Simulation summary

Compound  Space group  System  Theory  Volume [Å³ per atom]  experiment
GeSb2Te4  R3m  +2% biaxial strain in the (0001) plane  vdW-DF3-opt2  32.3  -
8H-SiC  -  at 7.5 GPa  PET-OMat-S (machine-learned potential)  10.1  SiC (8-layer polytype, P63mc) at ambient pressure: volume = 10.34 Å³/atom (diffraction)
Te2Se  P63mc  -  PET-OMat-S+D3(BJ) (machine-learned potential)  29.2  -
PbAg2GeS2Se2  C2  -  HSE06 hybrid DFT  25.2  -